First-principles data

Q: What does rev-vdW-DF2 give for α-MoSi2 (I4/mmm)?
A: The isotropic shear modulus is 181 GPa, the isotropic Young's modulus is 419 GPa, the isotropic Poisson's ratio is 0.160, the elastic constant C11 is 396 GPa, the elastic constant C12 is 111 GPa and the elastic constant C13 is 87.6 GPa.
As measured, it has a shear modulus of 166.5 GPa (tetragonal, about 96% dense, 6.041 g/cc), a Young's modulus of 407 GPa (ceramic, sintered), a Poisson's ratio of 0.17 (298 K, approximate value), a C11 of 417 GPa, a C12 of 104.2 GPa and a C13 of 83.8 GPa.

Q: What does revTPSS give for rocksalt CsH?
A: The isotropic shear modulus is 7.02 GPa, the isotropic Young's modulus is 16.8 GPa, the isotropic Poisson's ratio is 0.199, the elastic constant C11 is 23.0 GPa, the elastic constant C12 is 2.5 GPa and the elastic constant C13 is 2.5 GPa.